We ran a Pourbaix diagram (r2SCAN, with tabulated energies of ions and oxides) on NbIrBe [P-62m] (pH: 7) and found that its thermodynamic driving force for aqueous decomposition at pH 7 and a potential of 1.23 V is 5.09 eV/atom, its fraction of atoms, not counting oxygen and hydrogen, that pass into solution or the gas phase at pH 7 and a potential of 1.23 V is 0.0 % and its volume of O-bearing solid corrosion products normalized to the volume of material consumed (pH 7, 1.23 V) is 2.2.
When CsRbHfF$_{6}$ [Cc, No. 9] (pH: 7) is calculated with a Pourbaix diagram (r2SCAN, with tabulated energies of ions and oxides), the thermodynamic driving force for aqueous decomposition at pH 7 and a potential of 1.23 V is 0.29 eV/atom, the fraction of atoms, not counting oxygen and hydrogen, that pass into solution or the gas phase at pH 7 and a potential of 1.23 V is 89 % and the volume of O-bearing solid corrosion products normalized to the volume of material consumed (pH 7, 1.23 V) is 0.2.
When Fe5Cl12 [P2/m] (pH: 7) is calculated with a Pourbaix diagram (r2SCAN+U+rVV10, with tabulated energies of ions and oxides), the thermodynamic driving force for aqueous decomposition at pH 7 and a potential of 1.23 V is 0.79 eV/atom, the fraction of atoms, not counting oxygen and hydrogen, that pass into solution or the gas phase at pH 7 and a potential of 1.23 V is 71 % and the volume of O-bearing solid corrosion products normalized to the volume of material consumed (pH 7, 1.23 V) is 0.3.
We ran a Pourbaix diagram (r2SCAN+U, with tabulated energies of ions and oxides) on Ba2CoTaO6 [P4/mbm] (pH: 7, window: pH) and found that its thermodynamic driving force for aqueous decomposition at pH 7 and a potential of 1.23 V is 0.20 eV/atom, its fraction of atoms, not counting oxygen and hydrogen, that pass into solution or the gas phase at pH 7 and a potential of 1.23 V is 50 % and its volume of O-bearing solid corrosion products normalized to the volume of material consumed (pH 7, 1.23 V) is 0.5.
When Na$_{2}$Fe$_{3}$O$_{6}$ [P$\bar{1}$, No. 2] (pH: 7) is calculated with a Pourbaix diagram (r2SCAN+U+rVV10, with tabulated energies of ions and oxides), the thermodynamic driving force for aqueous decomposition at pH 7 and a potential of 1.23 V is 0.26 eV/atom, the fraction of atoms, not counting oxygen and hydrogen, that pass into solution or the gas phase at pH 7 and a potential of 1.23 V is 40 % and the volume of O-bearing solid corrosion products normalized to the volume of material consumed (pH 7, 1.23 V) is 0.6.
We ran a Pourbaix diagram (r2SCAN+U, with tabulated energies of ions and oxides) on CuCo$_{3}$O$_{6}$ [R32, No. 155] (pH: 7) and found that its thermodynamic driving force for aqueous decomposition at pH 7 and a potential of 1.23 V is 0.08 eV/atom, its fraction of atoms, not counting oxygen and hydrogen, that pass into solution or the gas phase at pH 7 and a potential of 1.23 V is 0.0 % and its volume of O-bearing solid corrosion products normalized to the volume of material consumed (pH 7, 1.23 V) is 1.0.
When γ-MnO(OH) [P2$_{1}$/c, No. 14] (pH: 7) is calculated with a Pourbaix diagram (r2SCAN+rVV10, with tabulated energies of ions and oxides), the thermodynamic driving force for aqueous decomposition at pH 7 and a potential of 1.23 V is 0.03 eV/atom, the fraction of atoms, not counting oxygen and hydrogen, that pass into solution or the gas phase at pH 7 and a potential of 1.23 V is 0.0 % and the volume of O-bearing solid corrosion products normalized to the volume of material consumed (pH 7, 1.23 V) is 0.8.
When Sr$_{2}$FeTaO$_{6}$ [P2$_{1}$/c, No. 14] (pH: 7) is calculated with a Pourbaix diagram (r2SCAN+U, with tabulated energies of ions and oxides), the thermodynamic driving force for aqueous decomposition at pH 7 and a potential of 1.23 V is 0.15 eV/atom, the fraction of atoms, not counting oxygen and hydrogen, that pass into solution or the gas phase at pH 7 and a potential of 1.23 V is 50 % and the volume of O-bearing solid corrosion products normalized to the volume of material consumed (pH 7, 1.23 V) is 0.5.
We ran a Pourbaix diagram (r2SCAN, with tabulated energies of ions and oxides) on La$_{2}$PdH$_{3}$O$_{2}$ [C2/m, No. 12] (pH: 7) and found that its thermodynamic driving force for aqueous decomposition at pH 7 and a potential of 1.23 V is 1.36 eV/atom, its fraction of atoms, not counting oxygen and hydrogen, that pass into solution or the gas phase at pH 7 and a potential of 1.23 V is 67 % and its volume of O-bearing solid corrosion products normalized to the volume of material consumed (pH 7, 1.23 V) is 0.2.
We ran a Pourbaix diagram (r2SCAN, with tabulated energies of ions and oxides) on CaTiO$_{3}$ [R3c, No. 161] (pH: 7) and found that its thermodynamic driving force for aqueous decomposition at pH 7 and a potential of 1.23 V is 0.13 eV/atom, its fraction of atoms, not counting oxygen and hydrogen, that pass into solution or the gas phase at pH 7 and a potential of 1.23 V is 50 % and its volume of O-bearing solid corrosion products normalized to the volume of material consumed (pH 7, 1.23 V) is 0.6.
When KCaO6(O2) [Iba2] (pH: 7) is calculated with a Pourbaix diagram (r2SCAN, with tabulated energies of ions and oxides), the thermodynamic driving force for aqueous decomposition at pH 7 and a potential of 1.23 V is 0.48 eV/atom, the fraction of atoms, not counting oxygen and hydrogen, that pass into solution or the gas phase at pH 7 and a potential of 1.23 V is 100 % and the volume of O-bearing solid corrosion products normalized to the volume of material consumed (pH 7, 1.23 V) is 0.0.
We ran a Pourbaix diagram (r2SCAN, with tabulated energies of ions and oxides) on Co$_{6}$Ga$_{5}$Ge$_{3}$ [R3m, No. 160] (pH: 7) and found that its thermodynamic driving force for aqueous decomposition at pH 7 and a potential of 1.23 V is 4.08 eV/atom, its fraction of atoms, not counting oxygen and hydrogen, that pass into solution or the gas phase at pH 7 and a potential of 1.23 V is 21 % and its volume of O-bearing solid corrosion products normalized to the volume of material consumed (pH 7, 1.23 V) is 1.8.